PBEsol run on W2Zr3Si3 (P6_3/mcm) finished: volume = 16.6 Å3/atom
GFN1-xTB (tight binding) run on hexagonal BN finished: theoretical band gap = 3.35 eV; vs observed: band gap 6.4 eV (hexagonal, approximate)
PBE run on Au7GeSi (P3m1) finished: theoretical band gap = 0.00 eV
LDA run on Mo5TaN6 (C2/m), +3% biaxial strain in the (001) plane finished: electronic density of states near the Fermi level (within about 0.4 eV) = 0.427 states/eV per atom, ΔE vs. the undeformed cell = 36.84 meV atom⁻¹, avg. in-plane stress (+ = tension) = 19.54 GPa
LDA run on Ir3RhO8 (Cmmm) finished: volume = 10.3 Å3/atom
PBE run on PbCd2SSe2 (I-4m2) finished: theoretical Eg^dir = 1.097 eV
PBE run on β-Pd3Mg (Pm-3m) finished: lowest optical-branch frequency at the BZ center (negative for an imaginary mode) = 129.4 1/cm
PBEsol run on sidorenkite (MnNa3CPO7) finished: largest single-site spin moment (m_max) = 4.375 μB
r2SCAN run on CrYO3 (R-3c), -1.5% biaxial strain in the (0001) plane, other dimensions held finished: largest single-site spin moment (m_max) = 2.735 μB; vs observed: unstrained CrYO3 (Pnma): ordered moment 2.96 μB (for Cr, 4.2 K)
PW91 run on ZnCd5SSe5 (Pm) (remark: doubtful: it includes the strain energy of another functional's geometry) finished: formation energy per atom = -0.64 eV atom⁻¹
PBE run on SiMoO5 (Amm2) finished: electronic density of states near the Fermi level (within about 0.2 eV) = 0.188 states/eV per atom
LDA run on Cs3As (Fm-3m) finished: average electron effective mass = 0.36 m_e
PET-OMat-S+D3(BJ) (machine-learned potential) run on Hg2SO4 (P2/c), -3% biaxial strain in the (001) plane finished: ΔE vs. the undeformed cell = 4.492 meV atom⁻¹, avg. in-plane stress (+ = tension) = -1.265 GPa
r²SCAN+D3(BJ) run on β-GaS (P63/mmc), -1.5% biaxial strain in the (0001) plane finished: volume = 21.1 Å3/atom; vs observed: unstrained GaS (P63/mmc): volume 21.57 Å³/atom (diffraction)
PBE+D3(BJ) run on Pd3P2S8 (P-3m1) (remark: without LO-TO splitting) finished: highest Γ-point phonon frequency = 701 1/cm; vs observed: highest zone-centre phonon 720 cm⁻¹ (Raman)
HSE06@PBE run on ZrOSe (F-43m), on the lattice of ZrOS finished: theoretical band gap = 2.34 eV
rVV10 run on rock-salt GeS (remark: doubtful: the k-points may have missed a band edge, or a crossing of bands) finished: theoretical band gap = 0.37 eV; vs observed: GeS (Pnma): band gap 1.65 eV
WC run on AlGa3P3As (Cm), +1.5% uniaxial strain along [010] finished: hole eff. mass (directional harmonic avg.) = 0.190 m_e, ΔE vs. the undeformed cell = 1.776 meV atom⁻¹, longitudinal stress in uniaxial tension (+) or compression (−) = 1.816 GPa
PBE run on Zr2GeSiO8 (Cmmm) finished: volume = 11.0 Å3/atom
PET-OMAD-S (machine-learned potential) run on CaCu5-type SrCu5 (P6/mmm), -1% biaxial strain in the (0001) plane finished: lowest optical-branch frequency at the BZ center (negative for an imaginary mode) = 74.73 1/cm
LDA run on AlCu6Pt (R-3m) finished: volume = 11.9 Å3/atom
PET-MAD-S 1.6 (machine-learned potential) run on Sb2GaP2As (P3m1) (remark: doubtful: it relaxed to a cell whose proportions differ from the given one's by over 8%) finished: volume = 29.9 Å3/atom
WC run on Heusler AlRu2Ta (Fm-3m), at 15 GPa finished: electronic density of states near the Fermi level (within about 0.2 eV) = 0.040 states/eV per atom
SCAN run on Al4AsSb3 (I-42m) finished: average electron effective mass = 0.22 m_e
PBEsol run on hexagonal diamond Si (P63/mmc) finished: theoretical Eg^dir = 0.940 eV; vs observed: Si (Fd-3m): smallest direct gap 3.5 eV (single crystal, approximate)
PBEsol run on Zr3CN2 (C2/m) finished: volume = 12.1 Å3/atom
MACE-MPA-0+D3(BJ) (machine-learned potential) run on ordered InP0.5As0.5 (P-4m2) finished: volume = 27.2 Å3/atom
PBEsol run on ordered Ga0.25Al0.75N (Cm), +1% biaxial strain in the (001) plane finished: longest center-to-vertex distance in the Ga coordination polyhedron = 1.961 angstrom, ε⊥ (normal to the (001) plane) = -0.717 %
PET-MAD-S 1.6 (machine-learned potential) run on Ti4Si3Ge (P2/m) finished: volume = 14.9 Å3/atom
LDA run on ordered MoS0.25Se1.75 (P3m1) (remark: doubtful: it includes the strain energy of another functional's geometry) finished: formation energy per atom = -0.77 eV atom⁻¹
PET-OMat-S+D3(BJ) (machine-learned potential) run on In4Te2SeS (P3m1) finished: K0 = 28 GPa
r2SCAN run on Ge2SiN4 (Cc), +3.38% shear strain between [010] and [001] finished: average electron effective mass = 0.30 m_e